Task: estimate the r2SCAN result for Al₄MgLa in P6/mmm, #191.
Answer: transport spin polarization (negative if minority spins dominate) 0.00 %, minimum plasma energy ħω_p over all directions 2.34 eV, ωp (maximum over directions) 5.10 eV, ρλ product 17.9 10⁻¹⁶ Ω m², ρ0λ along the optimal transport axis 13.5 10⁻¹⁶ Ω m² and ρλ figure of merit along the least favorable axis 51.5 10⁻¹⁶ Ω m²

Q: What does r2SCAN give for an oxygen interstitial defect in ordered Hf₀.₅Zr₂.₅N₂ in C2/m, #12?
A: The Eb of one added O atom is 5.42 eV, the ΔV_rel(O_i) is -2.0 Å^3 and the total magnetic moment of the cell with one extra O atom relative to the pristine cell is 0.00 Bohr magnetons.

Task: estimate the r2SCAN result for a silver interstitial defect in Pt₅Mg in Cmmm, #65 (remark: with one Pt atom pushed out of its site).
Answer: ΔV_rel(Ag_i) 29.9 Å^3

Task: estimate the r2SCAN result for the (211) surface of Sc2WO6 in P42/mnm.
Answer: surface energy γ 1.23 J m⁻²

Task: estimate the r²SCAN+rVV10 result for KTe2F9 in P-1.
Answer: depth of the in-gap state of the self-trapped hole 3.21 eV and EST(h⁺) 1.275 eV

Q: What does r²SCAN+rVV10 give for a CdC₂N₄H₈S₂Br₂(100) slab in Pnma, #62?
A: The valence band maximum below the vacuum level is 6.64 eV.

Q: What does r²SCAN+rVV10 give for a MoSi2-type PdZr₂(103) slab in I4/mmm, #139?
A: The surface energy γ is 1.84 J m⁻².

Task: estimate the HSE06 result for BaLa2ZnS5 in I4/mcm.
Answer: theoretical direct gap Eg^dir 2.33 eV and theoretical fundamental gap including spin–orbit effects 2.33 eV

Task: estimate the PBEsol result for a CoZrSc₂(010) slab in Pnma, #62 (ISPIN = 1).
Answer: surface energy γ 1.47 J m⁻²

Task: estimate the r2SCAN result for α-boric oxide.
Answer: formation energy from the elements -2.54 eV per atom
Experiment gives it a formation enthalpy of -1272.8 kJ/mol, or -2.6383 eV/atom (α (hexagonal), single crystal).

Q: What does optB86b-vdW give for SbSiTe3 in R-3?
A: The density ρ is 5.51 g/cm³ and the formation energy with respect to competing phases is -29 meV atom⁻¹.

Task: estimate the r2SCAN result for AlPd₄Si in Pmc2₁, #26 (slab: large) (remark: −0.22 eV on another face).
Answer: E_ads(H) from r2SCAN -0.63 eV

Q: What does a Pourbaix diagram (r²SCAN, with tabulated energies of ions and oxides) give for zinc silicate phase II (pH: 7)?
A: The Pourbaix decomposition energy at pH 7 and 1.23 V is 0.05 eV per atom, the fraction of non-O, non-H atoms dissolved or released as gas at pH 7 and 1.23 V is 100 % and the Pilling–Bedworth ratio for the O-containing solids formed at pH 7 and 1.23 V is 0.0.

Q: What does r²SCAN+rVV10 give for SbAsTe3 in C2/m?
A: The formation energy E_f of the most favorable swap defect between two different elements is 0.11 eV.

Task: estimate the r2SCAN result for a Cu₃La(010) slab in Pnma, #62 (slab: large).
Answer: E_ads(F) from r2SCAN -2.401 eV

Task: estimate the the study of a defect in HSE06 (with r²SCAN+rVV10's lattice and size correction) result for yttrium on the tin site in Sn₂SrO₃ in Pcca, #54.
Answer: HSE06 donor ionization energy 0.51 eV, HSE06 defect acceptor level above the VBM 2.71 eV and deepest defect energy level above the VBM or below the CBM, whichever is closer (DFT-HSE06) 0.51 eV